DFT results

Q: What does r2SCAN give for SrPt2InSi in P4/nmm?
A: The 11 component of the elastic stiffness tensor in Voigt notation is 146 GPa, the 12 component of the elastic stiffness tensor in Voigt notation is 75.0 GPa, the 13 component of the elastic stiffness tensor in Voigt notation is 103 GPa, the 33 component of the elastic stiffness tensor in Voigt notation is 148 GPa, the 44 component of the elastic stiffness tensor in Voigt notation is 37.5 GPa and the 66 component of the elastic stiffness tensor in Voigt notation is 21.2 GPa.

Q: What does r2SCAN + spin-orbit coupling give for rhombohedral ammonium beryllium borate fluoride in R3?
A: The spin splitting of the valence band is 13 meV and the conduction band spin-splitting energy is 0.00 meV.

Q: What does r2SCAN+rVV10 shifted to the HSE06 gap give for monoclinic KRaTaS4 in P2_1/m?
A: The refractive index at 589 nm nearly normal to the ab plane is 2.19, the real part of the refractive index for E ∥ b at 589 nm is 2.24 and the n (λ = 589 nm, E at 4° to a) is 2.26.

Task: estimate the r2SCAN+rVV10 result for monoclinic CePu2I6 in C2/m.
Answer: magnetic moment on the cerium atom 1.43 μ_B and magnetic moment on the plutonium atom 5.45 μ_B

Q: What does r2SCAN give for Ag2RuO4 in C2/m?
A: The plasma frequency is 1.50 eV, the r.m.s. Fermi speed is 2.07 ×10⁵ m/s, the bulk resistivity × electron mean free path is 51.0 ×10⁻¹⁶ Ω m², the minimum unscreened plasma frequency is 1.15 eV, the maximum plasma energy ħω_p is 1.72 eV and the product of bulk resistivity and mean free path (ρ0λ) along the optimal axis is 42.5 ×10⁻¹⁶ Ω m².

In the lab, SrCr2O4 (Pmmn) shows a volume of 12.51 Å³/atom (diffraction).
Task: estimate the r2SCAN+U result for monoclinic SrCr2O4 in P2_1/m.
Answer: average volume per atom 12.1 A^3/atom

Task: estimate the r2SCAN shifted to the HSE06 gap result for monoclinic Sr2PuNbO6 in C2/m.
Answer: long-wavelength index of refraction 2.28, optical permittivity ε_opt 5.21, 589 nm refractive index 2.74, long-wavelength birefringence 0.140, Δn(589 nm) 0.200 and direct absorption onset at α = 1 μm⁻¹ 1.85 eV

Q: What does HSE06 give for cubic FrUSe3 in Pm-3m?
A: The calculated Eg^dir is 1.07 eV.